Computed values

At the DFT-LDA level, defect chalcopyrite CdAl2S4 (I-4) shows an average electron effective mass of 0.27 mₑ.
At the HISS+SOC level, LaCu2InO4 (P-3m1) (-3% biaxial strain in the (0001) plane) shows a frequency of the lowest Γ-point optical mode (negative values denote imaginary frequencies) of 33.82 1/cm.
According to DFT (PBEsol), Ba2SrMn2O8 (R-3m) (-1.5% biaxial strain in the (0001) plane) has an atomic volume of 14.4 A^3/atom.
According to r2SCAN meta-GGA, Y3PSe2 (C2/m) has a N(E) within ~0.4 eV of EF of 0.401 states/eV per atom.
According to PBEsol+SOC, Mg2Si2P2SbAs (P1) has an average electron effective mass of 0.28 mₑ.
According to r2SCAN meta-GGA, Ti3Nb3Al2C4 (P-3m1) has an atomic volume of 13.1 A^3/atom.
According to HISS, YGaH6 (R-3m) (+1% biaxial strain in the (0001) plane) has an atomic volume of 8.7 A^3/atom.
At the PET-MAD-S 1.6 (machine-learned potential) level, BaMgCu2P2 (P-3m1) (+1% biaxial strain in the (11-20) plane) shows a frequency of the lowest Γ-point optical mode (negative values denote imaginary frequencies) of 82.82 1/cm.
At the MN12-SX level, tetragonal Ru2Ge3 (at 3 GPa) shows a calculated band gap Eg of 1.22 eV. In the lab, Ru2Ge3 (tetragonal high-temperature phase, P-4c2) at ambient pressure shows a band gap of 0.34 eV (high-temperature phase, gap derived from resistivity, resistivity vs temperature).
According to r²SCAN+SOC, SrAg2PbS4 (I-42m) (+1.5% uniaxial strain along [100], other dimensions held) has a N(E) within ~0.2 eV of EF of 0.566 states/eV per atom.
At the r²SCAN+D3(BJ)-ATM level, ZnAl2O4 spinel shows a frequency of the lowest Γ-point optical mode (negative values denote imaginary frequencies) of 194.5 1/cm, a one-third of the trace of the high-frequency dielectric tensor of 3.217, a n∞ (orientational average) of 1.794 and a birefringence (ne − no) of 0.000. Experimentally, it has a refractive index of 1.78 (gahnite, at 589 nm).
According to DFT (PBEsol), ordered Mg0.5Cd0.5Sc (P4/mmm) (on the lattice of MgSc2In) has a calculated band gap Eg of 0.00 eV.
At the DFT (PBEsol) level, RhB (I4/mmm) (remark: doubtful: it relaxed to a cell whose proportions differ from the given one's by over 8%) shows a N(E) within ~0.4 eV of EF of 0.391 states/eV per atom and a max. Γ phonon freq. (computed cell) of 714.8 1/cm.
According to HSE06 hybrid DFT, ZrMoTiTe6 (R3) has a net magnetization of 0.26 μB/atom.
According to r²SCANh, CaAl2Si2-type BaCd2As2 (at 0.5 GPa) has a calculated minimum vertical band gap of 1.177 eV. Measurements on BaCd2As2 (P-3m1) at ambient pressure find a band gap of 0.73 eV (powder, photoluminescence).
At the HSE06 hybrid DFT level, HgAl2Te4 (P-42m) shows a calculated minimum vertical band gap of 1.585 eV.
At the HSE06 hybrid DFT level, Pd2AgZn (Fm-3m) (at 4 GPa) shows an atomic volume of 14.8 A^3/atom.
According to HSE06 hybrid DFT, Sr2TiNbO6 (I4/m) has a calculated band gap Eg of 0.00 eV.
According to HSEsol, Pb2HgSn3S6 (C2/m) has a calculated minimum vertical band gap of 0.556 eV.
At the mBEEF level, Ta4CuNiAl4 (Amm2) shows a N(E) within ~0.2 eV of EF of 0.562 states/eV per atom.
At the HSE06 hybrid DFT level, MgZn3Se3Te (Amm2) shows a calculated minimum vertical band gap of 2.164 eV.
At the DFT (PBEsol) level, Ag4C2S5O (P1) shows a θD from elastic constants of 175.8 K.
At the HSE06 hybrid DFT level, ordered In0.5Al0.5Zn (P4/mmm) (on the lattice of InAlSn2) shows a calculated band gap Eg of 0.00 eV.
According to PET-OMat-S (machine-learned potential), Al3Co2 (P-3m1) (remark: without LO-TO splitting) has a highest-frequency Γ mode without LO–TO splitting of 375 1/cm.
According to DFT (PBEsol), MgHgS2 (P3m1) (+2.25% uniaxial strain along [1-100]) has an atomic volume of 24.1 A^3/atom.
At the r²SCANh level, CaB2C2 (I4/mcm) shows a calculated minimum vertical band gap of 1.626 eV.
According to LDA (VWN), Ti3Zn2Ga (P4/mmm) has a N(E) within ~0.2 eV of EF of 0.988 states/eV per atom.
According to HISS, Ti2AgNiAl2 (P-6m2) has a calculated band gap Eg of 0.00 eV.
At the DFT (PBEsol) level, K2CdBr4 (C2/m) (remark: doubtful) shows a hole conductivity effective mass (directional harmonic mean) of 1.056 mₑ.
At the SCAN level, Pt2CdGa2 (P-3m1) shows a N(E) within ~0.2 eV of EF of 0.330 states/eV per atom.
According to HLE16, Sn2TiS3Se3 (P3m1) has a hole conductivity effective mass (directional harmonic mean) of 1.206 mₑ.
According to DFT (PBEsol), B3PAsSb (P3m1) (remark: without LO-TO splitting) has a highest-frequency Γ mode without LO–TO splitting of 778 1/cm.